Calculated properties

| Crystal | Space group | System | Method | Theoretical band gap [eV] | experiment |
|---|---|---|---|---|---|
| SrAl2S4 | I422 | on the lattice of BaAl2S4 | DD-r2SCANH | 5.57 | - |
| Cd2OS | P3m1 | at 1.5 GPa | r2SCANh | 0.49 | - |
| TaAsO5 | P4/nmm | - | HSE06 | 5.58 | - |
| Sr2SnO4 | Cmce | at 10 GPa | r2SCANh+SOC | 5.27 | Sr2SnO4 (Cmce) at ambient pressure: optical gap = 4.6 eV (roughly, at an unstated temperature, by optical absorption) |
| YSc2Al6 | P6/mmm | - | HISS | 0.00 | - |
| Ba3SrNb2O9 | P-3m1 | (0001) in-plane biaxial strain of -2.4% | M08-SO | 7.46 | - |
| In3B2As5 | I-4m2 | - | BLYP | 0.00 | - |
| GaGe | P4/nmm | lattice fixed to that of SnGe | HSE06 | 0.00 | - |
| HfRuRhGa | F-43m | +1.5% biaxial strain in the (001) plane | r2SCAN | 0.00 | - |
| Ga2Se2Te | R-3m | - | sX-LDA | 0.00 | - |
| CaPd2Al | Pmmn | - | WC | 0.00 | - |
| K2AgNbO4 | I-4 | lattice fixed to that of K2NaNbO4 | HSE06 | 3.84 | - |
| TiSn2S3Se3 | P3m1 | - | r2SCAN+D3(BJ) | 0.48 | - |
| AgCdIrH6 | F-43m | - | revTPSS | 2.42 | - |
| Hf2SiC | P63/mmc | lattice fixed to that of Hf2SiN | HSE06 | 0.00 | - |
| MgHfSiO5 | Cc | at 4 GPa | PBEsol | 4.48 | - |